* basic lead chromate (Pb2CrO5) (space group C2/m): DFT-r2SCAN formation energy -1.67 eV atom⁻¹ [experiment: formation enthalpy = -1172 kJ/mol (298.15 K, acid solution calorimetry)]
* Ca16 Mo15 O48 Sn1 (space group P-1): r2SCAN+U formation energy -2.63 eV atom⁻¹
* As16 Co1 In7 Mg4 Sn4 (space group I-4): r2SCAN+rVV10 formation energy -0.32 eV atom⁻¹
* Ti3AlC2 (space group P63/mmc), dilute In solute: DFT-r2SCAN Al-site substitutional solution enthalpy of In -0.77 eV, enthalpy of solution of In substituting for Al at the solubility limit 0.04 eV, In_Al defect relaxation volume ΔV_rel 4.1 Å³
* O16 Ti7 Zr1 (space group P1), (10-1) slab: DFT-r2SCAN surface energy σ 1.17 J/m^2
* As16 Ba12 Na15 Rh1 (space group P1): r2SCAN+rVV10 (remark: the magnetic order is undecided) maximum local magnetic moment 1.04 μB, μ_0M 0.00 T, magnitude of the spin polarization at the Fermi level 0.00 %, FM stabilisation energy against the most favourable competing order -4 meV per magnetic atom
* Al1 Cu1 Hg2 Se4 (space group I-4): r2SCAN+rVV10 minimum anti-site pair energy 0.24 eV
* N4 Sc3 V1 (space group Cmmm): DFT-r2SCAN maximum local magnetic moment 1.26 μB, μ_0M 0.00 T, magnitude of the spin polarization at the Fermi level 0.00 %, FM stabilisation energy against the most favourable competing order -55 meV per magnetic atom
* neodymium disilicate (Nd2Si2O7) (space group P21/c): DFT-HSE06 (remark: 4f levels left out) calculated E_g (direct) 6.37 eV
* Gd1 Tl3 (space group Pm-3m): DFT-r2SCAN crystal density 11.94 g/cc, formation energy with respect to competing phases -20 meV per atom, cohesive energy E_c 2.87 eV atom⁻¹, D(E_F) 0.52 per eV per atom
* Ag1 Cu1 Hg1 Se4 Si1 (space group I-4), Bi substituting for Si: r2SCAN, against HSE06's band edges donor level below the CBM 0.34 eV, deepest defect energy level (above the VBM or below the CBM, whichever is closer) 0.34 eV, defect PL peak position 0.38 eV, classical capture barrier height in the configuration coordinate diagram 0.30 eV
* Ba4 Hf3 S10 (space group I4/mmm): DFT-HSE06 calculated E_g (direct) 1.80 eV, calculated SOC-corrected band gap 1.43 eV